Simulation summary

When ZrMoN2 [P-6m2] is calculated with r2SCAN meta-GGA, the V/N is 13 Å^3/atom. We ran GFN1-xTB (tight binding) on Ga6AlN7 [C2/m] (-0.5% biaxial strain in the (100) plane) (remark: doubtful: it relaxed to a cell whose proportions differ from the given one's by over 8%) and found that its V/N is 11 Å^3/atom. We ran MACE-MPA-0 (machine-learned potential) on orthorhombic AuAg8In2Sb [Amm2] (-0.8% biaxial strain in the (001) plane) and found that its V/N is 19 Å^3/atom. When tetragonal V13Ni3 [P4/mmm] is calculated with DFT-LDA, the V/N is 12 Å^3/atom. We ran PET-OMat-S (machine-learned potential) on tetragonal MnCoB2 [I-4m2] and found that its V/N is 8 Å^3/atom. When trigonal PbSiC2 [P3m1] is calculated with GGA-PBEsol, the V/N is 14 Å^3/atom. When orthorhombic CdZnSi4O10 [Amm2] is calculated with PET-OMat-S (machine-learned potential), the V/N is 10 Å^3/atom. Measurements on unstrained Fe3Ga (Pm-3m) find a volume of 12.67 Å³/atom (diffraction). We ran PET-OMat-S (machine-learned potential) on L12 Fe3Ga (-2.4% uniaxial strain along [001]) and found that its V/N is 12 Å^3/atom. When tetragonal Sr2HfNbO6 [P4/mmm] is calculated with GGA-PBE, the V/N is 14 Å^3/atom. When monoclinic AlB4P5 [Cm] is calculated with PET-OMAD-S (machine-learned potential) (remark: doubtful: the cell isn't fully relaxed), the V/N is 13 Å^3/atom. When HfNb5N6 [C2/m] (-1.2% uniaxial strain along [100]) is calculated with DFT-LDA, the V/N is 10 Å^3/atom. We ran GFN1-xTB (tight binding) on trigonal WMoS2Se2 [P3m1] and found that its V/N is 18 Å^3/atom. We ran PBE+D3 on orthorhombic Sr2ZnBi2 [Ibam] and found that its V/N is 34 Å^3/atom. We ran MACE-MPA-0 (machine-learned potential) on tetragonal HgGaSe2 [I-42m] and found that its V/N is 27 Å^3/atom. We ran MACE-MPA-0 (machine-learned potential) on tetragonal Sr2TiZrO6 [P4mm] and found that its V/N is 14 Å^3/atom. When trigonal In2Ga2As3P [P3m1] is calculated with SCAN, the V/N is 25 Å^3/atom. When orthorhombic Ba2TiPbO6 [Amm2] is calculated with MACE-MPA-0 (machine-learned potential), the V/N is 15 Å^3/atom. We ran PET-MAD-S 1.6 (machine-learned potential) on rhombohedral MgZn4S4Se [R3m] (-0.75% uniaxial strain along [1-100]) and found that its V/N is 21 Å^3/atom. When cubic La4Se3S [Pm-3m] is calculated with r2SCAN meta-GGA, the V/N is 28 Å^3/atom. When ZrTiSi2O8 [P321] (P321 order with 0% unlike pairs) is calculated with rigid-ion Morse (force field), the V/N is 20 Å^3/atom. We ran MACE-MPA-0 (machine-learned potential) on orthorhombic BiAlO3 [Pmm2] and found that its V/N is 13 Å^3/atom. We ran GGA-PBEsol on orthorhombic SrHf7 [Pmm2] (+2.25% biaxial strain in the (001) plane) and found that its V/N is 24 Å^3/atom. We ran MACE-MPA-0 (machine-learned potential) on trigonal NbMoN2 [P-3m1] and found that its V/N is 10 Å^3/atom. When cubic TiCrCo4 [F-43m] (-0.75% biaxial strain in the (001) plane) is calculated with MACE-MPA-0 (machine-learned potential), the V/N is 12 Å^3/atom.